| compound | symmetry | system | method | result | experiment |
|---|---|---|---|---|---|
| tungsten aluminum germanide W3Al4Ge2 | C2 | - | r2SCAN | mean atomic volume 15 Å3/atom | - |
| YAP (yttrium orthoaluminate) | - | - | PBEsol | calculated electronic band gap 5.7 eV | - |
| titanium nitride Ti4N3 | R-3m | - | r2SCAN | magnetization M 0.0 μB per atom | - |
| Y7SbS5 | Cmcm | - | PBEsol | magnetization M 0.0 μB per atom | - |
| nickel silicide Ni8Si | I4/mmm | (110) surface | PBEsol | specific surface energy 2.6 J/m2 | - |
| lithium cadmium titanium oxide Li2CdTiO4 | I-42m | - | r2SCAN | calculated electronic band gap 3.5 eV | - |
| BiAlTeO6 | P-31c | - | r2SCAN+rVV10 | formation energy from the elements -1.9 eV atom⁻¹ | - |
| Sc3ZnN | Pm-3m | (110) surface | r2SCAN | specific surface energy 1.7 J/m2 | - |
| diopside (calcium magnesium metasilicate) | C2/c | - | r2SCAN+rVV10 | formation energy from the elements -3.2 eV atom⁻¹ | formation enthalpy -3201 kJ/mol (298.15 K, critical compilation of experimental data) |
| Lu3SeS2 | P-3m1 | - | r2SCAN+rVV10 | modulus of rigidity 46 GPa; E-modulus 120 GPa | - |
| intermetallic Y3Zn4Al7 | C2/m | - | r2SCAN | bulk modulus K 86 GPa | - |
| Cu2ZnTiSe4 | Pmn21 | - | r2SCAN | modulus of rigidity 19 GPa; E-modulus 53 GPa | - |
| Li2BrCl | P4/mmm | - | HSE06 | calculated smallest direct band-gap energy E_g,dir 6.86 eV | - |
| HoMn6Ge6 | P6/mmm | - | r2SCAN | modulus of rigidity 98 GPa; E-modulus 237 GPa | - |
| thallium yttrium sulfide Tl3YS3 | P21/m | - | HSE06 | formation energy from the elements -1.1 eV atom⁻¹ | - |
| cadmium orthovanadate | Pmc21 | - | HSE06 | calculated smallest direct band-gap energy E_g,dir 4.40 eV | - |
| yttrium indium oxide Y6In3O2 | I4/mmm | - | r2SCAN | mean atomic volume 25 Å3/atom | - |
| SnC6P2H18Cl4 | P21/c | (012) surface | r2SCAN+rVV10 | specific surface energy 0.1 J/m2 | - |
| anti-Th3P4-type Nd4Sb3 | - | - | r2SCAN+rVV10 | modulus of rigidity 33 GPa; E-modulus 86 GPa | - |
| zirconium rhenium silicide ZrReSi | P-62m | - | r2SCAN | volumetric mass density 10.56 g cm⁻³; atomisation energy per atom 6.80 eV atom⁻¹; density of states at the Fermi energy 0.241 per eV per atom | - |
| titanium tungsten selenide TiW17Se36 | P-6m2 | - | HSE06 | calculated electronic band gap 0.0 eV | - |
| barium yttrium oxide Ba5YO6 | C2/m | - | r2SCAN+rVV10 | calculated electronic band gap 0.0 eV | - |
| BaSr3Ti4O12 | P4/mmm | (001) surface | r2SCAN | specific surface energy 1.1 J/m2 | - |
| 6H-SiC | P63mc | - | HSE06 with spin-orbit coupling where it matters, over all directions | m_e* 0.49 m0 | electron mass 0.61 m_e (6H) |
| Pb3(BO3)2 | R-3 | - | r2SCAN+rVV10 | formation energy from the elements -1.9 eV atom⁻¹ | - |
| γ-brass Ag5Cd8 | - | - | r2SCAN | magnetization M 0.0 μB per atom | - |
| M'-type yttrium tantalate | - | element: Cu | HSE06 | average binding energy of interstitial Cu -2.08 eV; ΔV/V_0 on Cu insertion 40.3 %; calculated E_g (Cu-filled) 2.40 eV | - |
| K4Sn2Si3O12 | R-3c | - | PBE0 | mean atomic volume 13 Å3/atom | - |
| intermetallic La5CuAg4 | P4/mmm | - | r2SCAN | formation energy from the elements -0.2 eV atom⁻¹ | - |
| NbMn3Pd12 | P4/mmm | - | r2SCAN | calculated electronic band gap 0.0 eV | - |
| intermetallic Fe2Ir3 | R-3m | Cu at infinite dilution | r2SCAN | E_sol(Cu) 0.01 eV; enthalpy of solution of Cu at saturation 0.01 eV; misfit volume of Cu -0.2 Å3; ΔH_sol(saturation) − ΔH_sol(elemental reference) 0.00 eV | - |
| BaPbP | P4/nmm | - | r2SCAN | volumetric mass density 6.12 g cm⁻³; decomposition energy (negative if stable) 4 meV per atom; atomisation energy per atom 3.60 eV atom⁻¹; density of states at the Fermi energy 0.35 per eV per atom | - |